First-principles data

With r²SCAN+D4, we obtain for a sheet of AlOCl (Pmmn) (1 layer) an electron affinity of 1.26 eV.
Calculations on the (010) surface plane of hafnium silicate (HfSiO$_4$) (Cmmm, #65) (16.3 Å thin film) with GGA-PBE (remark: doubtful: it includes the strain energy of another functional's geometry) yield a surface energy of 1.20 J/m².
Calculations on ordered Sn$_{0.5}$Si$_{0.5}$O$_2$ (C222$_1$, #20) with GGA-PBEsol (remark: doubtful) yield a mean distance from Si to its 4 nearest neighbours of 1.645 Å.
With HSE06@PBE, we obtain for scheelite hafnium germanate a calculated band gap of 5.81 eV.
With MACE-MPA-0 (machine-learned potential), we obtain for BN (Fm-3m) a volume of 5.3 Å³ per atom. When BN (F-43m) is measured, the volume is 5.91 Å³/atom (diffraction).
Calculations on As1 I6 Sb1 (R3, #146) with PBEsol+D3(BJ) (remark: doubtful) yield an electron effective mass of 0.48 electron masses.
With r²SCAN, we obtain for the ordered In$_{0.25}$Al$_{0.75}$As(010) surface (Cm, #8) (10.2 Å thin film) (remark: doubtful: it includes the strain energy of another functional's geometry) a surface energy of 0.68 J/m².
Calculations on an atomically thin sheet of CdI2-type hafnium disulfide (5L) with PBE+D3(BJ) yield an electron affinity of 5.23 eV.
With LDA, we obtain for RuIr (P-6m2) (remark: doubtful: it includes the strain energy of another functional's geometry) a formation energy of -0.01 eV per atom.
Calculations on a S-on-I substitution (SI) in a sheet of zinc iodide (ZnI$_2$) (1 of 24 replaced) with HSE yield an electron affinity of 5.28 eV.
With PBE+D3(BJ), we obtain for an atomically thin sheet of ordered MoS$_{1.5}$Se$_{0.5}$ (P2/m, #10) (1 monolayer) a mean distance to the nearest neighbour of 2.421 Å, a height between the outermost atoms of 3.294 Å, a lattice constant a of 3.184 Å and a lattice constant b of 5.510 Å.
With GGA-PBE, we obtain for ordered Mg$_{0.5}$Hg$_{0.5}$Se$_{0.5}$Te$_{0.5}$ (R3m, #160) (remark: doubtful: it includes the strain energy of another functional's geometry) a formation energy of -0.62 eV per atom.
Calculations on a slab model of the (111) surface of Pt-Sn compound PtSn$_2$ (~11 Å thick) with GGA-PBEsol yield a density of states within about 0.2 eV of the Fermi level of 0.410 states/eV per atom.
Calculations on the (110) surface plane of PbSn$_4$Se$_5$ (lead tin selenide) (I4/mmm, #139) (12.0 Å thin film) with GGA-PBE yield an electron affinity of 3.56 eV.
With PET-OMat-S (machine-learned potential), we obtain for the Ti-Co-Ag-Al compound Ti$_2$Co$_4$AgAl (Cmmm, #65) a shear modulus (Hill average) of 67.12 GPa and a Young's modulus (Hill average) of 176.4 GPa.
Calculations on the (001) surface of Ni2Cu3 (C2/m) (12.0 Å film) with r²SCAN+rVV10 (remark: doubtful: it includes the strain energy of another functional's geometry) yield a surface energy of 2.84 J/m².